Simulation summary

vdW-DF2 run on CrCu7 [Fm-3m] finished: magnetization M = 0.51 μB/atom
DFT-r2SCAN run on MnPt₃O₆ [Cmmm, No. 65] (remark: not the ground state) finished: magnetization M = 0.50 μB/atom
DFT-PBEsol run on MoCrIr₆ [P4/mmm, No. 123], uniaxial strain ∥ [100]: -4.5% finished: magnetization M = 0.22 μB/atom
DFT-PBEsol run on Pu₄LuCo₃ [I4/mcm, No. 140] (remark: doubtful) finished: magnetization M = 2.47 μB/atom
DFT-r2SCAN run on BaSrMnZn₂As₂O₂ [I4mm, No. 107], +1% equibiaxial strain in (001) finished: magnetization M = 0.54 μB/atom
DFT-PBEsol run on Ti3Co5Al4 [Pmm2], +3% biaxial strain in the (010) plane finished: magnetization M = 0.04 μB/atom
SOGGA run on manganese hexafluorotitanate [Fm3̄m, No. 225] finished: magnetization M = 0.62 μB/atom
SCAN+rVV10 run on Na₆CrS₄ [P6₃mc, No. 186], ferromagnetic finished: magnetization M = 0.36 μB/atom
DFT-PBEsol run on ordered Zr₀.₅Ti₀.₅Co [Fm3̄m, No. 225], -2.4% (111) biaxial strain, out-of-plane dimension fixed finished: magnetization M = 0.00 μB/atom
HISS run on LaMn₂ [Fd3̄m, No. 227] (remark: not the ground state) finished: magnetization M = 3.10 μB/atom
optPBE-vdW run on CoRhCl₆ [R3̄, No. 148] finished: magnetization M = 0.47 μB/atom
DFT-PBEsol run on D022 VPt₃, uniaxial strain ∥ [001]: -2% finished: magnetization M = 0.08 μB/atom; vs experimental value: unstrained VPt3 (I4/mmm): saturation moment per atom 0.025 μB (4.2 K, high-field magnetization to 150 kOe)